1. Ta₂O₅ (ditantalum pentoxide) (space group No. 65), started as Cmmm: DFT-PBE calculated lowest direct bandgap 2.838 eV [experiment: Ta2O5 (Amm2): band gap = 4.0 eV (powder, diffuse reflectance)]
2. Hg5Se4Te (space group I-4m2): Stillinger-Weber (force field) frequency of the lowest Γ-point optical mode (negative values denote imaginary frequencies) 33.05 cm⁻¹
3. double perovskite TiLa₂MgO₆, +1.5% shear strain between [010] and [100]: DFT-PBEsol CBM effective mass 2.01 m₀
4. VReAsP (space group No. 156), at 1.5 GPa: PET-OMat-S (machine-learned potential) average volume per atom 15 Å^3/atom
5. HfSi₂CGe₂ (space group No. 8): PET-OMAD-S (machine-learned potential) average volume per atom 18 Å^3/atom
6. HgPbTe₂ (space group No. 166): DFT-PBEsol average volume per atom 30 Å^3/atom
7. Sn₃C (space group No. 31): PET-OMAD-S (machine-learned potential) ΔE_f 0.6 eV/atom
8. NiAl (space group C2/m), -2% biaxial strain in the (010) plane: DFT (LDA) electronic DOS in a window of about ±0.2 eV centered on the Fermi energy 0.494 states/eV per atom, energy difference ΔE with respect to the unstrained lattice 8.152 meV atom⁻¹, half-trace of the in-plane stress tensor (compression negative) -5.651 GPa
9. Hf5S6Se4 (space group P3m1), -1% biaxial strain in the (0001) plane: PBE+D3(BJ) (0001) out-of-plane strain 0.407 %
10. Mo₅Ge₃ (space group No. 140), +1.6% biaxial strain in the (001) plane: PET-MAD-S 1.6 (machine-learned potential) energy difference ΔE with respect to the unstrained lattice 9.686 meV atom⁻¹, half-trace of the in-plane stress tensor (compression negative) 6.405 GPa
11. diopside (CaMgSi2O6) (space group C2/c), +1% biaxial strain in the (001) plane: DFT (LDA) first-shell Ca bond distance (max.) 2.704 Å, (001) out-of-plane strain -0.438 %
12. Cr₂GaCuSe₆ (space group No. 146), -0.5% uniaxial strain along [0001]: HSEsol magnetic moment per atom 0.5 μB per atom
13. Ni₂Co₂GeSi₃ (space group No. 6), -1.5% biaxial strain in the (001) plane: DFT-PBE average volume per atom 12 Å^3/atom
14. 3C-SiC (space group F-43m): DFT-PBEsol relative energy E_rel (reference: P3m1 structure) 1.22 meV atom⁻¹
15. HfSiO₄ (hafnium(IV) silicate) (space group No. 187), -4.5% biaxial strain in the (0001) plane, other dimensions held: AM05 hole effective mass (harmonic mean over directions) 1.882 m₀
16. AuLiO (space group No. 139): r²SCAN+D3(BJ)-ATM CBM effective mass 0.39 m₀
17. CdZn3S2Te2 (space group Cmm2), +0.5% uniaxial strain along [001]: PET-OMAD-S (machine-learned potential) energy difference ΔE with respect to the unstrained lattice 0.079 meV atom⁻¹, uniaxial tensile stress (negative in compression) 0.205 GPa
18. Gd2AuSi3 (space group Fmmm): PBE+U ΔE_f -0.8 eV/atom
19. HgTe (space group I-4m2): DFT-PBEsol bulk modulus B 42 GPa [experiment: HgTe (zincblende, F-43m): bulk modulus = 43 GPa]
20. AuInB₂C₂ (space group No. 164), on the lattice of InHgB2C2: rVV10 electronic DOS in a window of about ±0.2 eV centered on the Fermi energy 0.375 states/eV per atom
21. SnPbCsBr₅ (space group No. 69): DFT (LDA) (remark: doubtful: it includes the strain energy of another functional's geometry) ΔE_f -1.3 eV/atom
22. NiS (nickel sulphide) (space group No. 225), +1% biaxial strain in the (001) plane: DFT-r2SCAN average volume per atom 13 Å^3/atom [experiment: unstrained NiS (R3m): volume = 14.02 Å³/atom (diffraction)]
23. TaHfTe₄, 2D sheet, +1% biaxial strain in its plane: vdW-DF2 calculated electronic band gap 0.0 eV
24. CoCs₂SiO₄ (space group No. 36), spins alternating (001) planes: DFT-PBEsol calculated electronic band gap 0.8 eV